First-principles data

- RhTeBr in P21/m, sheet, 2 layers: HSE12s E$_{vac}$ − E$_{VBM}$ 6.50 eV
- Cd2 S1 Se2 Zn1(110) surface in Cmc2$_{1}$, 6.2 Å thick: r²SCAN E$_{vac}$ − E$_{VBM}$ 5.80 eV
- copper tin sulfide Cu$_{2}$SnS$_{3}$ in Cmc2$_{1}$, (100) face, 5.7 Å thick: HSE06 E$_{vac}$ − E$_{VBM}$ 6.12 eV; vs observed: Cu2SnS3 (Cc): ionisation energy = 5.18 eV (powder, photoemission yield spectroscopy)
- hafnium oxide HfO$_{2}$ in Pmn2$_{1}$, (100) face, 8.5 Å thick: MS1 E$_{vac}$ − E$_{VBM}$ 5.32 eV
- Cs2 Ge1 I4(100) surface in I4/mmm, 5.8 Å thick: LDA E$_{vac}$ − E$_{VBM}$ 4.94 eV
- B2PAs in I-42d, (110) surface, 11.5 Å film: PBEsol+D3(BJ) E$_{vac}$ − E$_{VBM}$ 5.20 eV
- calcium zinc arsenide Ca$_{3}$Zn$_{2}$As$_{4}$ in C2/m, (010) face, 4.1 Å thick: r²SCAN+SOC E$_{vac}$ − E$_{VBM}$ 3.88 eV
- tin platinum sulfide Sn$_{2}$PtS$_{6}$, two-dimensional crystal: HSE06 E$_{vac}$ − E$_{VBM}$ 7.01 eV
- As4 Cd2 Ge1 Sn1(100) surface in I$\bar{4}$, 15.1 Å thick: r²SCAN E$_{vac}$ − E$_{VBM}$ 4.90 eV
- LaYBC2 in I4mm, (100) surface, 7.5 Å film: HSE12 E$_{vac}$ − E$_{VBM}$ 3.86 eV
- magnesium titanium oxide MgTiO$_{3}$ in P$\bar{1}$, (100) face, 10.0 Å thick: PBEsol E$_{vac}$ − E$_{VBM}$ 5.62 eV
- Al1 As1 Se1 Zn1(11$\bar{2}$0) surface in R3m, 8.0 Å thick: HSE06 E$_{vac}$ − E$_{VBM}$ 6.13 eV
- calcium magnesium phosphide CaMg$_{5}$P$_{4}$ in P$\bar{3}$m1, (11$\bar{2}$0) face, 6.3 Å thick: PBEsol E$_{vac}$ − E$_{VBM}$ 4.61 eV
- intermetallic Ra$_{2}$Sn(111) surface in Fm$\bar{3}$m, 4.9 Å thick: SCAN+rVV10 E$_{vac}$ − E$_{VBM}$ 2.29 eV
- zirconium selenide ZrSe$_{2}$ in P6$_{3}$mc, two-dimensional crystal, 1 layer thick: HSE12 E$_{vac}$ − E$_{VBM}$ 6.37 eV; vs observed: ZrSe2 (P-3m1): ionisation energy = 6.12 eV (single crystal, (001) face, photoemission)
- bismuth telluride BiTe$_{2}$ in C2/m, two-dimensional crystal, 1 layer thick: r²SCAN+D3(BJ) E$_{vac}$ − E$_{VBM}$ 5.09 eV
- Pt2 S3 Se3 V1 in Cm, two-dimensional crystal, 2L: HSE06+D3(BJ) (remark: doubtful: this k-mesh is coarse for a metal) E$_{vac}$ − E$_{VBM}$ 5.53 eV
- F2 H1 Tl1, slab cut parallel to the (100) plane, about 9 Å thick, orientation given in the ordered crystal's axes, with chlorine in place of the outermost fluorine: r²SCAN E$_{vac}$ − E$_{VBM}$ 7.35 eV
- Ba1 Br2 Hg1 O2 Pb1(010) surface in Cm, 4.1 Å thick: HSE06 E$_{vac}$ − E$_{VBM}$ 6.60 eV
- calcium hafnium oxide CaHfO$_{3}$ in R$\bar{3}$, (11$\bar{2}$0) face, 8.3 Å thick: PBEsol E$_{vac}$ − E$_{VBM}$ 6.19 eV
- calcium tin selenide Ca$_{2}$SnSe$_{4}$ in Pbam, (010) face, 17.5 Å thick: TASK E$_{vac}$ − E$_{VBM}$ 5.34 eV
- cesium calcium bromide CsCaBr$_{3}$ in Cmcm, (100) face, 8.6 Å thick: r²SCAN+D3(BJ)+SOC E$_{vac}$ − E$_{VBM}$ 6.05 eV
- CuGePS in R3m, (11-20) surface, 7.5 Å film: r²SCAN E$_{vac}$ − E$_{VBM}$ 5.25 eV
- zirconium molybdenum selenide ZrMoSe$_{4}$ in Cm, two-dimensional crystal, 2L: optPBE-vdW (remark: doubtful) E$_{vac}$ − E$_{VBM}$ 5.96 eV
- ordered LaAs$_{0.5}$Sb$_{0.5}$(110) surface in P4/mmm, 9.4 Å thick: r²SCAN+D3(BJ)-ATM E$_{vac}$ − E$_{VBM}$ 3.86 eV
- MgHfPt2Bi2 in I-42d, (110) surface, 4.6 Å film: r²SCAN E$_{vac}$ − E$_{VBM}$ 4.08 eV
- cesium palladium telluride Cs$_{2}$PdTe$_{2}$ in Immm, (100) face, 4.1 Å thick: r²SCAN+rVV10 E$_{vac}$ − E$_{VBM}$ 3.48 eV
- matlockite-type BaFCl(100) surface, 4.4 Å thick: HSE06 E$_{vac}$ − E$_{VBM}$ 8.10 eV
- cesium lithium copper bromide CsLiCu$_{2}$Br$_{4}$ in I222, (100) face, 9.8 Å thick: r²SCAN E$_{vac}$ − E$_{VBM}$ 5.41 eV
- Ge1 Sc4 Te4(110) surface in C2/m, 15.1 Å thick: MVS E$_{vac}$ − E$_{VBM}$ 4.77 eV
- K2 O5 S2(010) surface in P2$_{1}$/m, 6.1 Å thick: HSE06 E$_{vac}$ − E$_{VBM}$ 6.32 eV
- Ag2 Ge1 S2 Te1(100) surface in Imm2, 6.2 Å thick: SG4 E$_{vac}$ − E$_{VBM}$ 5.14 eV